Crystal, Space group, Case, Method, Remark, Result, experiment
TiHfO4, P21, -, optB88-vdW, -, calculated band-gap energy 2.6 eV, "TiHfO4 (orthorhombic, Pbcn): optical gap 3.42 eV (nanostructure, nanocrystalline sputtered film, allowed indirect transition, optical transmission)"
CdGaInO4, R3m, -, DFT-PBEsol, -, lattice constant a 3.375 angstrom; c 27.06 angstrom, -
CuPt-ordered GaInAs2, R3m, "neutral antisite As on the Ga sublattice (As(Ga)), 28-atom cell, chemical potentials of the pure elements", PET-OMAD-S (machine-learned potential), -, defect formation enthalpy ΔH_f 1.7 eV, -
YbMg2Sb2, P-3m1, "(0001) surface, 7.4 Å film", r²SCAN+D3(BJ), doubtful: it includes the strain energy of another functional's geometry, E_surf 0.7 J/m^2, -
Ge2SSe, P21/m, "nanosheet, N = 3 layers", WC, -, ionisation energy 4.9 eV, "Ge2SSe (alloy, Pnma): ionisation energy 5.6 eV (XPS)"
TiBa2O4, I4/mmm, "neutral Ti-site vacancy (V(Ti)), 35-atom cell, chemical potentials of the pure elements", DFT-PBEsol, -, defect formation enthalpy ΔH_f 14.2 eV, -
MoSTe, P-3m1, -, PBE+D3(BJ), -, lattice constant a 3.315 angstrom; c 12.91 angstrom; D_calc 6.911 g cm⁻³; average nearest-neighbor distance 2.513 angstrom; avg. interlayer spacing 6.455 angstrom, -
SnKP, P63mc, "neutral K-site vacancy (V(K)), 24-atom cell, chemical potentials of the pure elements", PET-OMat-S (machine-learned potential), -, defect formation enthalpy ΔH_f 1.2 eV, -
Al2AsSb, R3m, "(11-20) surface, 18.7 Å film", revTPSS, -, ionisation energy 4.9 eV, -
IrTaO4, Pmn21, -, DFT-r2SCAN, -, density of states N(E) averaged over approximately E_F ± 0.4 eV 0.300 states/eV per atom, -
Sn2S3Te, P3m1, "neutral Sn vacancy (next to 3 S and 3 Te), 24-atom cell, from the pure elements", PET-OMAD-S (machine-learned potential), doubtful: it includes the strain energy of another functional's geometry, defect formation enthalpy ΔH_f 1.5 eV, -
SnGeO4, P21/c, "(010) surface, 4.6 Å film", HSE03, -, conduction band minimum below the vacuum level 5.9 eV, -
BiSb3Te6, Cm, "neutral Sb-site vacancy (V(Sb)) (site 2 of 3), 30 atoms per supercell", revPBE, -, density of states N(E) averaged over approximately E_F ± 0.4 eV 0.235 states/eV per atom, -
W2Ta2C3N, Fmm2, -, MACE-MPA-0 (machine-learned potential), -, E_f -0.3 eV/atom, -
MgNaSb, Cmc21, -, DFT-r2SCAN, -, calculated band-gap energy 1.3 eV, -
CoPdOSe, R3m, "(11-20) surface, 9.5 Å thick film", DFT-PBE, -, density of states N(E) averaged over approximately E_F ± 0.2 eV 0.704 states/eV per atom, -
MgNSe3, -, nanosheet, DFT-PBEsol, -, lattice constant a 5.965 angstrom; geometric thickness (center to center of the outermost atoms) 3.300 angstrom, -
BiSb3, Fm-3m, -, revPBE, doubtful: it includes the strain energy of another functional's geometry, "mixing enthalpy (reference states: Sb and Bi, both in space group Im-3m) 3.521 meV atom⁻¹", -
SnMoS4, C2/m, "sheet, 1 layer", PBE+D3(BJ), -, calculated band-gap energy 0.0 eV, -
zinc blende BiGa, -, "(110) surface, 6.7 Å thick film", DFT-PBE, doubtful: it includes the strain energy of another functional's geometry, E_surf 0.3 J/m^2, -
YB2C2, P4/mbm, -, DFT-PBEsol, -, C33 227.6 GPa; C44 94.69 GPa; Poisson's ratio (Hill) 0.212; polycrystalline P-wave velocity 8.998 km s⁻¹; aggregate shear-wave velocity V_S 5.441 km s⁻¹; Debye temperature derived from elastic moduli 832.2 K, "Debye temperature 680 K (polycrystal, calorimetric, T^3 term of the heat capacity)"
zinc blende SiGe, -, -, WC, -, "Hill-averaged shear modulus G_H 57.67 GPa; isotropic Young's modulus in the Voigt–Reuss–Hill (VRH) scheme 140.1 GPa; mixing enthalpy (reference states: Si and Ge, both in space group Fd-3m) 20.38 meV atom⁻¹; Poisson's ratio (Hill) 0.215; polycrystalline P-wave velocity 6.424 km s⁻¹; aggregate shear-wave velocity V_S 3.871 km s⁻¹", -
TiZrO4, Pmn21, "(100) surface, 3.9 Å thick film", DFT-PBEsol, -, ionisation energy 7.6 eV, -
ZnAl6SiN8, Pm, "neutral N vacancy (site 5 of 6), 32-atom cell, from the pure elements", PET-OMat-S+D3(BJ) (machine-learned potential), -, defect formation enthalpy ΔH_f 5.2 eV, -